Simulation summary

Crystal & Symmetry & System & Method & Remark & Result & experiment \\
\hline
cubic Cl$_6$K$_2$Te & Fm$\bar{3}$m & - & DFT (PBEsol) & - & volume 28.4 Å³/atom & volume 28.96 Å³/atom (diffraction) \\
Mg$_2$SSe$_6$Si & - & nanosheet & HSE06@PBE & doubtful & ionization energy 6.51 eV & - \\
Eu2Ir6Rh6P7 & P-3 & - & PBE+U & - & largest spin moment on one atom 6.670 μB & - \\
GeHfO$_6$Ta & Imm2 & - & SevenNet-0 (machine-learned potential) & - & energy of formation -2.44 eV/atom & - \\
CrNbS$_4$ & Cmmm & spins antiparallel between neighbouring (001) planes & revPBE & - & volume 19.5 Å³/atom & - \\
BiBr$_2$Cr$_2$I & Pmm2 & - & HSE06 hybrid DFT & doubtful: the k-mesh, or the interpolation on it, may be too coarse & net moment 1.07 μB/atom & - \\
BaCuSnO4 & I4mm & - & PBE+D3(BJ) & doubtful & density of states within about 0.2 eV of the Fermi level 0.172 states/eV per atom & - \\
Al$_2$O$_6$SrTi & P4/mmm & - & DFT (PBE) & - & energy of formation -2.61 eV/atom & - \\
O$_4$SiSn & Cmmm & - & DFT (PBE) & doubtful & hole mass (harmonic mean over directions) 1.379 m_e & - \\
WP2 & C2/m & - & r2SCAN+rVV10 & - & density of states within about 0.2 eV of the Fermi level 0.268 states/eV per atom & - \\
AlAsIn$_2$N$_2$ & Pm & biaxially strained by -0.8% in the (010) plane & DFT (PBEsol) & - & density of states within about 0.4 eV of the Fermi level 0.102 states/eV per atom; energy relative to the unstrained cell 1.280 meV/atom; mean in-plane stress, positive in tension -1.581 GPa & - \\
rock-salt CdO & - & - & MACE-MPA-0 (machine-learned potential) & - & volume 13.6 Å³/atom & volume 12.94 Å³/atom (diffraction) \\
AsCrNi & P$\bar{6}$2m & [11$\bar{2}$0] axis strained uniaxially by -1.5% & DFT-LDA & - & volume 11.9 Å³/atom & unstrained AsCrNi (P-62m): volume 13.09 Å³/atom (diffraction) \\
AlCu$_2$GaO$_4$ & P$\bar{3}$m1 & - & PW91 & - & calculated smallest direct gap 2.163 eV & - \\
Ni$_3$O$_6$Se & R3 & biaxially strained by +1% in the (10$\bar{1}$0) plane & PBE+U & not the ground state & net moment 0.60 μB/atom & - \\
N$_4$Sn$_3$ & I$\bar{4}$3d & - & PET-OMat-S (machine-learned potential) & - & transverse speed of sound in a polycrystal 2.617 km/s; elastic Debye temperature 350.3 K & - \\